Simulation summary

Formula; Symmetry; System; Functional; Remark; Computed band gap E_g [eV]; experiment
TiSi5N8; Pm, no. 6; -; HSE06; -; 3.40; -
ZnSiO3; C2/m, no. 12; +2% uniaxial strain along [010]; r²SCAN; -; 3.59; -
β-Hf; -; -; PW91+SOC; -; 0.00; Hf (P63/mmc): band gap = 0 eV (a metal, no gap)
PF5; P63/mmc, no. 194; +4.5% shear strain between [1-100] and [0001]; HSE06@PBE; -; 10.09; -
SnSi3O8; C2/m; +1% biaxial strain in the (100) plane, other dimensions held; HSE06@PBE; -; 5.17; -
wurtzite CdSe; -; -; LDA; -; 0.47; band gap = 1.7 eV (300 K)
Ti3TaSe8; P-3m1, no. 164; +3.6% biaxial strain in the (0001) plane, other dimensions held; GFN1-xTB (tight binding); doubtful: it relaxed to a cell whose proportions differ from the given one's by over 8%; 0.00; -
HgMoCs2F6; Fm-3m, no. 225; -; HSE06; -; 0.00; -
ScN; P63mc, no. 186; on the lattice of InN; revPBE; -; 2.78; unstrained ScN (Fm-3m): band gap = 0.9 eV
PbCs2O3; Cmcm, no. 63; -; PBE; -; 1.64; -
RbLiTaNbO6; R3; on the lattice of KLiTaNbO6; PBEsol; -; 2.68; -
Si2CO6; C2, no. 5; -; GLLB-SC; -; 10.33; -
wurtzite ZnSe; P63mc; +0.75% biaxial strain in the (0001) plane; LDA; -; 1.12; unstrained ZnSe (wurtzite, P63mc): band gap = 2.83 eV (300 K, direct)
ordered Ba0.5Sr0.5TiO3; Amm2, no. 38; on the lattice of BaSrZr2O6; HSEsol; -; 3.95; Ba0.5Sr0.5TiO3 (alloy, Pm-3m): optical gap = 3.05 eV (film, spin-coated at 5500 rpm on Si, annealed at 850 C, Tauc plot from reflectance)
ordered In0.5Al0.5P0.5As0.5; Pmm2, no. 25; +1.2% biaxial strain in the (001) plane; GW (G0W0@PBE); -; 1.45; -
TiSiO4; Cmmm, no. 65; -; HSE06; -; 2.46; -